First-principles data

AM05 gives LiSr2AgO4 [P4/mmm] a hole effective mass mh* harmonically averaged over directions of 0.978 m₀, a G_VRH of 53.58 GPa, a Hill-averaged Young's modulus of 134.7 GPa, an elastic stiffness c11 of 233.9 GPa and an elastic stiffness c12 of 46.24 GPa.
DFT (PBEsol) predicts that Sc2BiSbO8 [Cmmm] (remark: without LO-TO splitting) has a highest-frequency Γ mode without LO–TO splitting of 722 1/cm.
AM05 gives BaCa3CdTe5 [Cm] an effective mass of electrons of 0.67 m₀.
DFT (PBEsol) predicts that Sr6STeSe4 [C2/m, monoclinic] (remark: doubtful) has an effective mass of electrons of 0.37 m₀.
vdW-DF-cx predicts that Zr3ScFe2Pd2 [I4mm] has a net magnetization of 0.16 Bohr magnetons per atom.
DFT (PBEsol) gives Cd7Se5Te2 [R-3m] a ΔHf of -0.41 eV/atom.
SCAN+rVV10 predicts that NiTi6As2 [P-62m, hexagonal] has a volume per atom of 15.4 Å^3/atom.
HSE06 hybrid DFT predicts that ZnCuPd [I4mm, tetragonal] (on the lattice of PdAuZn) (remark: without LO-TO splitting) has a highest-frequency Γ mode without LO–TO splitting of 143 1/cm.
vdW-DF3-opt1 gives InK3Cl6 [R-3, rhombohedral] a volume per atom of 29.4 Å^3/atom. Measurements on InK3Cl6 (P21/c) find a volume of 27.65 Å³/atom (295 K, diffraction).
PET-OMat-S (machine-learned potential) predicts that PtZn2Ga [P63/mmc] has an elastic stiffness c44 of 28.41 GPa, a Poisson's ratio (Voigt–Reuss–Hill average) of 0.349, a longitudinal wave velocity of the polycrystalline aggregate of 4.018 km s⁻¹, a polycrystalline transverse sound velocity of 1.933 km s⁻¹ and a Debye temperature (elastic) of 255.6 K.
mBEEF predicts that Ti2CSi [P6_3/mmc, hexagonal] has a ΔHf of -0.83 eV/atom.
HISS gives PbGaZn2Li [I-4m2, tetragonal] (on the lattice of LiZn2GaAl) a calculated band gap of 0.00 eV.
r2SCAN meta-GGA gives ZnTe [R3m, rhombohedral] a calculated band gap of 1.80 eV. In the lab, ZnTe (phase not stated) shows a band gap of 2.26 eV (300 K, direct; zincblende and wurtzite not distinguished).
r2SCAN meta-GGA predicts that Zn2Rh3Sr [P6/mmm, hexagonal] has a volume per atom of 17.4 Å^3/atom.
rVV10 predicts that LuScTe2BrCl [Pmm2] has a lowest zone-center optical phonon frequency (negative if imaginary) of 46.94 1/cm.
DFT (PBEsol) predicts that InTi4SiC2 [P-6m2, hexagonal] has a lowest zone-center optical phonon frequency (negative if imaginary) of 83.50 1/cm, a phonon resistivity ρph perpendicular to c at T = 300 K of 16.57 μΩ-cm, a 300 K lattice-scattering resistivity along c of 36.80 μΩ-cm, a λep of 0.229 and an average distance an electron travels between collisions at 300 K of 10.30 nm.
HISS gives Mg2Ca2Sr2Sb2AsP [Cm, monoclinic] a calculated band gap of 1.62 eV.
PET-OMAD-S+D3(BJ) (machine-learned potential) gives MgNa2C2O6 [R-3, rhombohedral] a mean phonon thermal conductivity κph at a temperature of 300 K of 3.777 W/(m·K), an in-plane (⊥ c) lattice thermal conductivity at 300 K of 3.908 W/(m·K), a lattice thermal conductivity κL along c at 300 K of 3.515 W/(m·K) and an average κL at 300 K (isotopically pure) of 3.785 W/(m·K).
HSE06 hybrid DFT predicts that ScCaCsF6 [P-6, hexagonal] has a volume per atom of 14.0 Å^3/atom.
HSE06 hybrid DFT gives MoCoN2 [P6_3mc, hexagonal] a volume per atom of 10.3 Å^3/atom.
DFT (PBEsol) predicts that Hg2Cd2MgS5 [R3m, rhombohedral] has a calculated band gap of 0.42 eV.
DFT (PBEsol) gives K2HfCl4Br2 [I4/m] (remark: doubtful) an effective mass of electrons of 1.86 m₀.
BEEF-vdW predicts that GaRh2Mn [Fm-3m, cubic] (+1.5% uniaxial strain along [001], other dimensions held) has a net magnetization of 1.06 Bohr magnetons per atom.
r2SCAN meta-GGA predicts that Zn3Ca2 [P-3m1, trigonal] (remark: doubtful) has a Drude plasma energy ħω_p along the c axis of 4.125 eV.